Computed values

We ran SevenNet-l3i5+D3(BJ) (machine-learned potential) on LaScCu2O4 (lanthanum scandium copper oxide) [P-3m1] and found that its shear modulus (Hill average) is 20.45 GPa, its Young's modulus (Hill average) is 57.66 GPa, its elastic constant C11 is 126.8 GPa, its elastic constant C12 is 66.12 GPa, its elastic constant C13 is 93.51 GPa and its elastic constant C33 is 289.7 GPa.

When ordered VS1.25Te0.75 [P3m1] is calculated with PET-OMat-S (machine-learned potential) (remark: doubtful: it includes the strain energy of another functional's geometry), the formation energy is -0.61 eV per atom.

When Sn6Se2TeS3 [C2] is calculated with PET-MAD-S 1.6 (machine-learned potential) (remark: doubtful: the cell and its end members may not have kept one structure), the energy of mixing from Sn3SeTe2 and Sn3SeS2 in the Immm structure is 6.921 meV/atom.

When Ga6Si5 (gallium silicide) [R-3c] is calculated with PBEsol, the shear modulus (Hill average) is 51.46 GPa, the Young's modulus (Hill average) is 126.6 GPa, the elastic constant C11 is 142.4 GPa, the elastic constant C12 is 42.15 GPa and the elastic constant C13 is 44.30 GPa.

We ran r2SCAN on B6As [R-3m] and found that its formation energy is -0.21 eV per atom.

When ZrNi2As2 (zirconium nickel arsenide) [I4/mmm] is calculated with MACE-MPA-0 (machine-learned potential) (remark: doubtful: it relaxed to a cell whose proportions differ from the given one's by over 8%), the lowest optical phonon at the zone centre (negative if imaginary) is 32.65 cm⁻¹.

We ran r2SCAN on aluminum niobate (AlNbO4) [F-43m] and found that its energy relative to the C2/m structure is 113.6 meV/atom.

When Zr6Cr3Ir2Pt [Cmmm] is calculated with BLYP (remark: doubtful: it includes the strain energy of another functional's geometry), the formation energy is -0.46 eV per atom.

When vanadium monoxide (VO) [R-3m] is calculated with r2SCAN, the theoretical band gap is 0.00 eV.

We ran r2SCAN on In3Al4P7 (indium aluminum phosphide) [R3m] ([1-100] axis strained uniaxially by +1.2%) (remark: without LO-TO splitting) and found that its highest zone-center phonon is 469 cm⁻¹.

When CdCuOS [P4/nmm] (biaxial ε_∥ = -0.75%, (100) plane) is calculated with r2SCAN, the lattice constant c is 8.890 Å, the density is 5.793 g/cm³, the mean distance to the nearest neighbour is 2.306 Å, the shortest distance from Cu to its first shell of neighbours is 1.926 Å, the longest distance from Cu to its first shell of neighbours is 1.938 Å and the strain normal to the (100) plane is 0.520 %.

When ScInSSe [R3m] is calculated with r2SCAN, the bulk modulus is 33 GPa.

We ran r2SCAN+rVV10 on ordered CdSe0.4Te0.6 [R3m] (remark: doubtful: it includes the strain energy of another functional's geometry) and found that its formation energy is -0.57 eV per atom.

When CdVO3 [Cmcm] is calculated with HSE06 (remark: without LO-TO splitting), the highest zone-center phonon is 989 cm⁻¹.

When AgGeP [R3m] is calculated with r2SCAN+rVV10, the volume is 19.1 Å³ per atom.

When ordered Cd0.5Zn0.5SiSbP [C2] is calculated with SCAN+rVV10, the formation energy is -0.04 eV per atom.

We ran HSE06 on SnCd5Se5Te [P3m1] (on the lattice of SnGe5Se5Te) and found that its density of states within about 0.4 eV of the Fermi level is 0.101 states/eV per atom.

We ran LDA on Cd3Al3SbAs2Se3 [Cm] and found that its volume is 25.6 Å³ per atom.

When CoPdCu2N [P4/mmm] (-1.5% biaxial strain in the (001) plane) is calculated with AM05, the spin polarisation near the Fermi level is -62.79 %, the largest spin moment on one atom is 1.279 μB and the mean in-plane stress, positive in tension is -5.199 GPa.

We ran r2SCAN on divanadium carbide (V2C) [R-3m] (remark: without LO-TO splitting) and found that its highest zone-center phonon is 709 cm⁻¹.

We ran optB88-vdW on β-silver aluminate (shear strain of +3.6% between the [001] and [010] directions) and found that its theoretical smallest direct gap is 1.114 eV.

When intermetallic Mo2RuAl [P4mm] is calculated with PBEsol, the formation energy is -0.13 eV per atom.

When Ba3La3YO9 (barium lanthanum yttrium oxide) [R3] is calculated with r2SCAN, the static dielectric constant is 27.0.

When MoZnInF6 (molybdenum zinc indium fluoride) [P312] is calculated with r2SCAN (remark: without LO-TO splitting), the highest zone-center phonon is 493 cm⁻¹.

We ran HSE06 on intermetallic NbV2 [I41/amd] and found that its theoretical band gap is 0.00 eV.

We ran r2SCAN on intermetallic HfTiZnIn [P4mm] (biaxial ε_∥ = -1.2%, (001) plane) and found that its lattice constant a is 2.953 Å, its lattice constant c is 8.315 Å, its density is 9.313 g/cm³, its mean distance to the nearest neighbour is 2.829 Å, its shortest distance from Ti to its first shell of neighbours is 2.747 Å and its longest distance from Ti to its first shell of neighbours is 3.028 Å.

When intermetallic Ca10CuAg [I4/mmm] (biaxial ε_∥ = +1.2%, (110) plane) is calculated with PET-OMat-S (machine-learned potential), the lowest optical phonon at the zone centre (negative if imaginary) is 45.52 cm⁻¹.

We ran r2SCAN on intermetallic MgZn5 [R32] and found that its volume is 15.2 Å³ per atom.

When BaTiP2S8 [P-3] is calculated with PBEsol, the lowest optical phonon at the zone centre (negative if imaginary) is 51.62 cm⁻¹.

When wurtzite indium phosphide is calculated with optB88-vdW, the volume is 27.0 Å³ per atom. As measured, InP (F-43m) has a volume of 25.03 Å³/atom (diffraction).

When AgBiF4 (silver bismuth fluoride) [P4/mmm] is calculated with HSE06, the theoretical band gap is 3.76 eV.

When LaCoCu2 [R3m] is calculated with r2SCAN+rVV10, the density of states within about 0.2 eV of the Fermi level is 0.839 states/eV per atom and the mean Fermi velocity is 3.124 10⁵ m/s.